Calculated properties

Crystal  Space group  System  Theory  Remark  Result  experiment
NbMoRu6  P4/mmm  +1% biaxial strain in the (001) plane  rev-vdW-DF2  -  volume 14.4 Å³/atom  -
zinc-blende cadmium telluride  F-43m  -1% uniaxial strain along [001]  r2SCAN  -  volume 35.2 Å³/atom  unstrained CdTe (F-43m): volume 34.01 Å³/atom (diffraction)
rhombohedral Si11Sn  R3  +3% biaxial strain in the (0001) plane  SevenNet-l3i5 (machine-learned potential)  -  energy relative to the unstrained cell 18.71 meV/atom; mean in-plane stress, positive in tension 4.447 GPa  -
GaInNb2S4Se4  -  atomically thin sheet  r2SCAN  doubtful  electron affinity 5.38 eV  -
hexagonal AuBiSr  P63/mmc  -  PBE+D3(BJ)  doubtful: it includes the strain energy of another functional's geometry  energy of formation -0.71 eV/atom  -
orthorhombic Mo3Te8W  Imm2  -2.4% biaxial strain in the (010) plane  rVV10  -  longest distance from W to its first shell of neighbours 2.754 Å; strain normal to the (010) plane 1.404 %  -
monoclinic GeN8Sn5  Pm  -  HSE06  -  calculated smallest direct gap 1.321 eV  -
α-quartz silica  -  -2% biaxial strain in the (0001) plane  PBE  -  lattice constant a 4.928 Å; lattice constant c 5.539 Å; density 2.569 g/cm³; mean distance to the nearest neighbour 1.624 Å; shortest distance from Si to its first shell of neighbours 1.624 Å; longest distance from Si to its first shell of neighbours 1.629 Å  unstrained SiO2 (quartz, P3121): a = 4.913, c = 5.405 Å (298 K); unstrained SiO2 (α-quartz (low quartz), P3121): density 2.65 g/cm³
orthorhombic magnesium germanium nitride  Pna21  -1.5% biaxial strain in the (001) plane  PBE  -  longest distance from Ge to its first shell of neighbours 1.883 Å; strain normal to the (001) plane 0.884 %  -
tetragonal Br2CaH2K2  P4/mmm  -  MS2  -  calculated band gap 4.07 eV  -
trigonal K2GeF6 (potassium hexafluorogermanate)  P-3m1  +1.5% uniaxial strain along [0001], other dimensions held  PBEsol  without LO-TO splitting  top optical phonon 580 cm-1  unstrained K2GeF6 (P-3m1): highest zone-centre phonon 630 cm⁻¹ (powder, Raman)
orthorhombic Cu2O4PbSi  Pmmm  -  r2SCAN  -  density of states within about 0.2 eV of the Fermi level 0.197 states/eV per atom  -
Co2Ag  P-3m1  -  PET-OMat-S (machine-learned potential)  -  energy of formation 0.29 eV/atom  -
rorisite (CaClF)  P4/nmm  -  PBE  -  lowest optical phonon at the zone centre (negative if imaginary) 122.9 cm⁻¹; mean electronic relative permittivity 3.020; long-wavelength refractive index (mean over directions) 1.738; birefringence (extraordinary less ordinary index) -0.032  refractive index 1.635 (rorisite, at 589 nm, along c)
monoclinic Mg5O6Zn  C2/m  -  MACE-MPA-0 (machine-learned potential)  -  volume 9.7 Å³/atom  -
tetragonal CdHg2Te4Zn  P-42m  +3% uniaxial strain along [001], other dimensions held  CHGNet 0.3.0 (machine-learned potential)  -  energy relative to the unstrained cell 2.593 meV/atom; uniaxial stress, positive in tension 0.746 GPa  -
rhombohedral Au4BaS6  R-3m  -  PET-MAD-S 1.6 (machine-learned potential)  -  energy of formation -0.41 eV/atom  -
hexagonal VN (vanadium nitride)  P-62m  -  PBEsol  -  density 5.957 g/cm³; mean distance to the nearest neighbour 1.916 Å; lattice constant a 4.861 Å; lattice constant c 2.654 Å; mean distance from the V site to its first shell of neighbours 1.983 Å  VN (B1 rock-salt, Fm-3m): density 6.04 g/cm³ (directly measured, not X-ray)
trigonal SSnTe  P3m1  at 4 GPa  PBE+D3(BJ)  -  change in volume -7.809 %  -
tetragonal AlBi2O6Sc  P4/mmm  -  PBEsol  without LO-TO splitting  top optical phonon 785 cm-1  -
hexagonal BaCu  P63/mmc  +1.2% biaxial strain in the (11-20) plane  PBE  -  volume 37.1 Å³/atom  -
monoclinic CNbTa  P21/m  -  PET-OMat-S (machine-learned potential)  -  energy of formation -0.57 eV/atom  -
ZrSnSe4  P2/m  on the lattice of ZrPtSe4  PBE+D3(BJ)  -  calculated band gap 0.00 eV  -
orthorhombic Ni3Pt  Pmmm  -  PBEsol  -  volume 11.7 Å³/atom  -